| Crystal | Symmetry | System | Theory | Remark | Result | experiment |
|---|---|---|---|---|---|---|
| Rh2Co | P-3m1 | (10-10) surface, 4.6 Å film | r2SCAN meta-GGA | - | average nearest-neighbor distance 2.487 Å; separation of the film's two opposite outermost atomic planes 3.580 Å; shortest interatomic distance d_min 2.353 Å | - |
| BaHOI | Pnma, No. 62 | rubidium at the barium position, 1-in-8 replacement | vdW-DF-C09 | doubtful: it includes the strain energy of another functional's geometry | ΔE_sub 4.30 eV | - |
| Ba2CN2I2 | C2/m | (010) surface, 9.5 Å film | r2SCAN meta-GGA | - | electron affinity 1.41 eV | - |
| GeBiSbTe4 | C2/m | - | r2SCAN+rVV10 | - | hole effective mass mh* harmonically averaged over directions 0.108 m₀ | - |
| Ag3Cu | P4/nmm | (100) surface, 7.1 Å film | r2SCAN meta-GGA | - | calculated band gap 0.00 eV | - |
| AgAu3Cd2O8 | P-1, No. 2 | - | MACE-MPA-0 (machine-learned potential) | - | formation energy from the elements -0.53 eV atom⁻¹ | - |
| ZrReS4 | C2/m, No. 12 | free-standing 2D crystal, 1-layer-thick film | rVV10 | - | cleaving energy 0.44 J m-2 | - |
| Sc3Mo4(100) slab | I4/mmm, No. 139 | thickness t = 7.9 Å | BEEF-vdW | doubtful: it includes the strain energy of another functional's geometry | E_surf 2.16 J m-2 | - |
| A15 Nb3Ga | - | - | DFT (PBEsol) | - | V/N 16.8 Å3/atom | volume 17.21 Å³/atom (diffraction) |
| Ti2MnIn | P4/mmm, No. 123 | - | r2SCAN meta-GGA | - | density of states within about 0.2 eV of the Fermi energy 0.416 states/eV per atom; average Fermi velocity 2.594 10⁵ m/s | - |
| Sr2ZrAlO6 | Fm-3m | - | TASK | - | density of states within about 0.4 eV of the Fermi energy 0.481 states/eV per atom | - |
| RuZn4 | I4/m | - | rev-vdW-DF2 | - | density of states within about 0.2 eV of the Fermi energy 0.406 states/eV per atom | - |
| PdAuIn(11-20) slab | R-3m, No. 166 | thickness t = 4.4 Å | rev-vdW-DF2 | - | work function Φ 4.64 eV | - |
| FeRh4Si2(0001) slab | R-3m, No. 166 | thickness t = 6.6 Å | r2SCAN meta-GGA | - | work function Φ 4.57 eV | - |
| α-Ga2O3(0001) slab | R-3c, No. 167 | thickness t = 6.7 Å | DFT-LDA | - | calculated band gap 3.10 eV | bulk Ga2O3 (α, corundum, R-3c): band gap 5.1 eV |
| CdZn3S3Se | P1, No. 1 | - | Stillinger-Weber (force field) | - | V/N 21.9 Å3/atom | - |